{"compound": "cubic rubidium indium bismuth bromide (Rb2InBiBr6)", "space_group": "No. 225", "system": "constrained to the Rb2InBiI6 lattice", "method": "GW (G₀W₀@r²SCAN)", "strong-absorption edge at α = 10 × 10⁴ cm⁻¹ [eV]": 3.625, "power reflection coefficient at 589 nm [%]": 10.09, "refractive index at 589 nm": 1.931, "extinction coefficient at 589 nm": 0.000, "refractive index at 193 nm": 1.128, "extinction coefficient at 193 nm": 0.781}
{"compound": "monoclinic BiSeCl", "space_group": "No. 11", "method": "HSE06+D3", "strong-absorption edge at α = 10 × 10⁴ cm⁻¹ [eV]": 3.338, "power reflection coefficient at 589 nm [%]": 22.52, "refractive index at 589 nm": 2.806, "extinction coefficient at 589 nm": 0.000, "refractive index at 193 nm": 1.337, "extinction coefficient at 193 nm": 2.593}
{"compound": "rhombohedral ordered LaAl0.5Ga0.5O3", "space_group": "No. 148", "method": "GW (G₀W₀@PBE)", "strong-absorption edge at α = 10 × 10⁴ cm⁻¹ [eV]": 7.025, "power reflection coefficient at 589 nm [%]": 11.02, "refractive index at 589 nm": 1.994, "extinction coefficient at 589 nm": 0.000, "refractive index at 193 nm": 2.417, "extinction coefficient at 193 nm": 0.000}
{"compound": "reidite (ZrSiO4)", "system": "pressurized to 8 GPa", "experiment": "ZrSiO4 (zircon, I41/amd) at ambient pressure: refractive index = 1.95 (at 589 nm)", "method": "GGA-PBEsol", "strong-absorption edge at α = 10 × 10⁴ cm⁻¹ [eV]": 4.564, "power reflection coefficient at 589 nm [%]": 14.12, "refractive index at 589 nm": 2.204, "extinction coefficient at 589 nm": 0.000, "refractive index at 193 nm": 2.699, "extinction coefficient at 193 nm": 0.614}
{"compound": "orthorhombic B4BiAsSb2", "space_group": "No. 38", "system": "-0.8% biaxial strain parallel to (001)", "method": "LAK", "strong-absorption edge at α = 10 × 10⁴ cm⁻¹ [eV]": 2.970, "power reflection coefficient at 589 nm [%]": 31.26, "refractive index at 589 nm": 3.536, "extinction coefficient at 589 nm": 0.052, "refractive index at 193 nm": 2.183, "extinction coefficient at 193 nm": 3.114}
{"compound": "Li2BaSiO4", "space_group": "I-42m", "system": "-1% biaxial strain in the (100) plane", "method": "B3PW91", "strong-absorption edge at α = 10 × 10⁴ cm⁻¹ [eV]": 7.948, "power reflection coefficient at 589 nm [%]": 6.635, "refractive index at 589 nm": 1.694, "extinction coefficient at 589 nm": 0.000, "refractive index at 193 nm": 1.898, "extinction coefficient at 193 nm": 0.000}
{"compound": "rhombohedral sodium cadmium fluoride (NaCdF3)", "space_group": "No. 161", "system": "-2% strain applied along the [11-20] axis", "method": "DD-PBE0", "strong-absorption edge at α = 10 × 10⁴ cm⁻¹ [eV]": 9.433, "power reflection coefficient at 589 nm [%]": 2.176, "refractive index at 589 nm": 1.346, "extinction coefficient at 589 nm": 0.000, "refractive index at 193 nm": 1.404, "extinction coefficient at 193 nm": 0.000}
{"compound": "tetragonal zinc tin oxide (ZnSnO3)", "space_group": "No. 127", "method": "r²SCAN+D3(BJ)", "strong-absorption edge at α = 10 × 10⁴ cm⁻¹ [eV]": 3.327, "power reflection coefficient at 589 nm [%]": 14.45, "refractive index at 589 nm": 2.218, "extinction coefficient at 589 nm": 0.120, "refractive index at 193 nm": 2.136, "extinction coefficient at 193 nm": 0.624}
{"compound": "trigonal PoBiBr", "space_group": "No. 156", "method": "MS1", "strong-absorption edge at α = 10 × 10⁴ cm⁻¹ [eV]": 1.670, "power reflection coefficient at 589 nm [%]": 45.13, "refractive index at 589 nm": 4.738, "extinction coefficient at 589 nm": 1.272, "refractive index at 193 nm": 0.690, "extinction coefficient at 193 nm": 1.259}
{"compound": "2H-YCuO2", "space_group": "No. 194", "method": "GW (G₀W₀@r²SCAN)", "strong-absorption edge at α = 10 × 10⁴ cm⁻¹ [eV]": 3.790, "power reflection coefficient at 589 nm [%]": 13.55, "refractive index at 589 nm": 2.165, "extinction coefficient at 589 nm": 0.000, "refractive index at 193 nm": 1.869, "extinction coefficient at 193 nm": 0.408}
{"compound": "InAl2GaAs2Sb2", "space_group": "Cm", "method": "GGA-PBEsol", "strong-absorption edge at α = 10 × 10⁴ cm⁻¹ [eV]": 1.837, "power reflection coefficient at 589 nm [%]": 41.60, "refractive index at 589 nm": 4.473, "extinction coefficient at 589 nm": 0.827, "refractive index at 193 nm": 0.868, "extinction coefficient at 193 nm": 2.348}
{"compound": "hexagonal yttrium lithium oxide (YLiO2)", "space_group": "No. 194", "method": "r²SCAN", "strong-absorption edge at α = 10 × 10⁴ cm⁻¹ [eV]": 4.833, "power reflection coefficient at 589 nm [%]": 8.873, "refractive index at 589 nm": 1.849, "extinction coefficient at 589 nm": 0.000, "refractive index at 193 nm": 2.205, "extinction coefficient at 193 nm": 0.580}
{"compound": "orthorhombic Zr2N2Te", "space_group": "No. 71", "system": "ε_biax = +3% in the (001) plane, all other strains zero", "method": "r²SCAN", "strong-absorption edge at α = 10 × 10⁴ cm⁻¹ [eV]": 2.422, "power reflection coefficient at 589 nm [%]": 33.16, "refractive index at 589 nm": 3.709, "extinction coefficient at 589 nm": 0.150, "refractive index at 193 nm": 2.058, "extinction coefficient at 193 nm": 1.601}
{"compound": "monoclinic ordered In0.5Ga0.5BAs2", "space_group": "No. 8", "system": "pressurized to 2.5 GPa", "method": "HSE", "strong-absorption edge at α = 10 × 10⁴ cm⁻¹ [eV]": 2.740, "power reflection coefficient at 589 nm [%]": 32.15, "refractive index at 589 nm": 3.610, "extinction coefficient at 589 nm": 0.172, "refractive index at 193 nm": 2.109, "extinction coefficient at 193 nm": 3.100}
{"compound": "orthorhombic BaSiO3", "space_group": "No. 19", "system": "-2.4% biaxial strain parallel to (001)", "experiment": "unstrained BaSiO3 (P212121): refractive index = 1.67", "method": "r²SCAN", "strong-absorption edge at α = 10 × 10⁴ cm⁻¹ [eV]": 6.628, "power reflection coefficient at 589 nm [%]": 7.131, "refractive index at 589 nm": 1.729, "extinction coefficient at 589 nm": 0.000, "refractive index at 193 nm": 2.136, "extinction coefficient at 193 nm": 0.092}
{"compound": "orthorhombic SeO2", "space_group": "No. 26", "system": "-1.5% biaxial strain parallel to (100)", "experiment": "unstrained SeO2 (P42/mbc): refractive index = 1.76 (at 589 nm)", "method": "PBE0", "strong-absorption edge at α = 10 × 10⁴ cm⁻¹ [eV]": 6.413, "power reflection coefficient at 589 nm [%]": 10.74, "refractive index at 589 nm": 1.975, "extinction coefficient at 589 nm": 0.000, "refractive index at 193 nm": 3.024, "extinction coefficient at 193 nm": 0.150}
{"compound": "CaAg2S2", "space_group": "P-3m1", "system": "at 20 GPa", "method": "HSE", "strong-absorption edge at α = 10 × 10⁴ cm⁻¹ [eV]": 4.132, "power reflection coefficient at 589 nm [%]": 20.56, "refractive index at 589 nm": 2.659, "extinction coefficient at 589 nm": 0.002, "refractive index at 193 nm": 2.643, "extinction coefficient at 193 nm": 1.495}
{"compound": "orthorhombic CaHF", "space_group": "No. 59", "method": "HSE", "strong-absorption edge at α = 10 × 10⁴ cm⁻¹ [eV]": 5.597, "power reflection coefficient at 589 nm [%]": 5.818, "refractive index at 589 nm": 1.636, "extinction coefficient at 589 nm": 0.000, "refractive index at 193 nm": 1.896, "extinction coefficient at 193 nm": 0.447}
{"compound": "monoclinic CdN4H8Cl2", "space_group": "No. 12", "method": "HSE", "strong-absorption edge at α = 10 × 10⁴ cm⁻¹ [eV]": 6.635, "power reflection coefficient at 589 nm [%]": 6.116, "refractive index at 589 nm": 1.657, "extinction coefficient at 589 nm": 0.000, "refractive index at 193 nm": 2.007, "extinction coefficient at 193 nm": 0.120}
{"compound": "tetragonal Al2GeS", "space_group": "No. 122", "system": "pressurized to 2 GPa", "method": "mBJ", "strong-absorption edge at α = 10 × 10⁴ cm⁻¹ [eV]": 2.640, "power reflection coefficient at 589 nm [%]": 29.87, "refractive index at 589 nm": 3.410, "extinction coefficient at 589 nm": 0.019, "refractive index at 193 nm": 1.437, "extinction coefficient at 193 nm": 2.074}
{"compound": "rhombohedral Sc6TeO12", "space_group": "No. 148", "method": "HSE", "strong-absorption edge at α = 10 × 10⁴ cm⁻¹ [eV]": 6.581, "power reflection coefficient at 589 nm [%]": 10.47, "refractive index at 589 nm": 1.957, "extinction coefficient at 589 nm": 0.000, "refractive index at 193 nm": 2.484}
{"compound": "trigonal Zn5HgSe3Te3", "space_group": "No. 156", "system": "pressurized to 0.5 GPa", "method": "HSE", "strong-absorption edge at α = 10 × 10⁴ cm⁻¹ [eV]": 3.212, "power reflection coefficient at 589 nm [%]": 23.34, "refractive index at 589 nm": 2.856, "extinction coefficient at 589 nm": 0.181, "refractive index at 193 nm": 2.319, "extinction coefficient at 193 nm": 2.128}
{"compound": "tetragonal Sr2GeO4", "space_group": "No. 139", "method": "DFT-LDA", "strong-absorption edge at α = 10 × 10⁴ cm⁻¹ [eV]": 4.019, "power reflection coefficient at 589 nm [%]": 13.01, "refractive index at 589 nm": 2.128, "extinction coefficient at 589 nm": 0.000, "refractive index at 193 nm": 2.310, "extinction coefficient at 193 nm": 0.908}
{"compound": "hexagonal BaSrNH", "space_group": "No. 186", "method": "GGA-PBEsol", "strong-absorption edge at α = 10 × 10⁴ cm⁻¹ [eV]": 1.930, "power reflection coefficient at 589 nm [%]": 32.08, "refractive index at 589 nm": 3.350, "extinction coefficient at 589 nm": 0.899, "refractive index at 193 nm": 1.356, "extinction coefficient at 193 nm": 1.091}
{"compound": "orthorhombic ordered Mg0.5Cd0.5GeO2", "space_group": "No. 25", "method": "TASK", "strong-absorption edge at α = 10 × 10⁴ cm⁻¹ [eV]": 2.221, "power reflection coefficient at 589 nm [%]": 20.90, "refractive index at 589 nm": 2.626, "extinction coefficient at 589 nm": 0.363, "refractive index at 193 nm": 1.611, "extinction coefficient at 193 nm": 1.018}
{"compound": "cubic Li3AsO4", "space_group": "No. 218", "system": "+1.5% biaxial strain parallel to (001)", "method": "GGA-PBEsol", "strong-absorption edge at α = 10 × 10⁴ cm⁻¹ [eV]": 4.692, "power reflection coefficient at 589 nm [%]": 8.896, "refractive index at 589 nm": 1.850, "extinction coefficient at 589 nm": 0.000, "refractive index at 193 nm": 1.934, "extinction coefficient at 193 nm": 0.764}
{"compound": "Hf2N2Se", "space_group": "Immm", "method": "HSE", "strong-absorption edge at α = 10 × 10⁴ cm⁻¹ [eV]": 4.056, "power reflection coefficient at 589 nm [%]": 21.32, "refractive index at 589 nm": 2.715, "extinction coefficient at 589 nm": 0.000, "extinction coefficient at 193 nm": 1.703}
{"compound": "orthorhombic Ag2GeSTe2", "space_group": "No. 36", "method": "TASK", "strong-absorption edge at α = 10 × 10⁴ cm⁻¹ [eV]": 1.192, "power reflection coefficient at 589 nm [%]": 26.88, "refractive index at 589 nm": 2.918, "extinction coefficient at 589 nm": 0.783, "refractive index at 193 nm": 1.892, "extinction coefficient at 193 nm": 1.724}
{"compound": "monoclinic Mg2GeO4", "space_group": "No. 12", "experiment": "Mg2GeO4 (Fd-3m): refractive index = 1.769 (powder, at 589 nm, grain immersion in white light)", "method": "mTASK", "strong-absorption edge at α = 10 × 10⁴ cm⁻¹ [eV]": 6.620, "power reflection coefficient at 589 nm [%]": 6.365, "refractive index at 589 nm": 1.675, "extinction coefficient at 589 nm": 0.000, "refractive index at 193 nm": 1.891, "extinction coefficient at 193 nm": 0.136}
{"compound": "cinnabar-type HgSe", "space_group": "No. 154", "system": "[11-20]–[1-100] shear strain: +1.2%", "experiment": "unstrained HgSe (F-43m): refractive index = 3.46 (at 589 nm)", "method": "DD-r²SCANH", "strong-absorption edge at α = 10 × 10⁴ cm⁻¹ [eV]": 2.637, "power reflection coefficient at 589 nm [%]": 31.65, "refractive index at 589 nm": 3.567, "extinction coefficient at 589 nm": 0.133, "refractive index at 193 nm": 1.203, "extinction coefficient at 193 nm": 2.037}
{"compound": "orthorhombic Al2SiO5", "space_group": "No. 58", "experiment": "refractive index = 1.64 (andalusite, at 589 nm, single value)", "method": "LAK", "strong-absorption edge at α = 10 × 10⁴ cm⁻¹ [eV]": 8.104, "power reflection coefficient at 589 nm [%]": 5.425, "refractive index at 589 nm": 1.607, "extinction coefficient at 589 nm": 0.000, "refractive index at 193 nm": 1.776, "extinction coefficient at 193 nm": 0.038}
{"compound": "monoclinic ordered Hg0.75Zn0.25S0.75Te0.25", "space_group": "No. 6", "method": "HSE", "strong-absorption edge at α = 10 × 10⁴ cm⁻¹ [eV]": 2.642, "power reflection coefficient at 589 nm [%]": 22.34, "refractive index at 589 nm": 2.755, "extinction coefficient at 589 nm": 0.298, "refractive index at 193 nm": 2.294, "extinction coefficient at 193 nm": 1.122}